First-principles data

At the r²SCAN level, NiAu2In6 (P-3m1) shows a net magnetic moment of 0.00 μB per atom. According to r²SCAN, Zr2Al2S2F7 (I4/mmm, No. 139) has a shear modulus of 68 GPa and a Young's modulus of 171 GPa. According to r²SCAN, the (213) surface of TaNiPt2 (I4/mmm) (no spin) has a surface energy of 2.61 J/m². At the r2SCAN+rVV10 level, a (0001)-oriented surface of Sc9Cu5Tl4S18 (P31m, No. 157) shows a surface energy of 0.19 J/m². At the a search for surface states (r2SCAN) level, Sr4GeSi3O8(OH)8 (C2) (remark: may differ on a face or cut of like energy) shows a theoretical reach of empty surface states into the gap of 0.11 eV, a theoretical reach of filled surface states into the gap of 0.37 eV and a theoretical part of the gap that surface states fill of 0.48 eV. At the r2SCAN+rVV10 level, Mg2GeTe4 (Fd-3m, No. 227) shows a formation energy of -0.49 eV per atom. According to r2SCAN+rVV10, Bi3Sn2Mo15 (P4/mmm, No. 123) has a net magnetic moment of 0.00 μB per atom. According to r²SCAN, a (110)-oriented surface of Co2Ta4C (Fd-3m, No. 227) has a surface energy of 3.15 J/m². According to r2SCAN+rVV10, the (0001) surface of Rh2Si3Te3 (R-3) has a surface energy of 0.98 J/m². At the r2SCAN+rVV10 level, SnSe2 (P-1, No. 2) shows a volume of 26.7 Å³ per atom. Measurements on SnSe2 (P-3m1) find a volume of 25.64 Å³/atom (diffraction). According to a search for surface states (r2SCAN), kesterite SnBeCu2Se4 (remark: may differ on a face or cut of like energy) has a theoretical part of the gap that surface states fill of 0.56 eV. At the HSE level, Zr8Sc2O19 (P-4m2, No. 115) shows a theoretical least direct gap of 4.21 eV.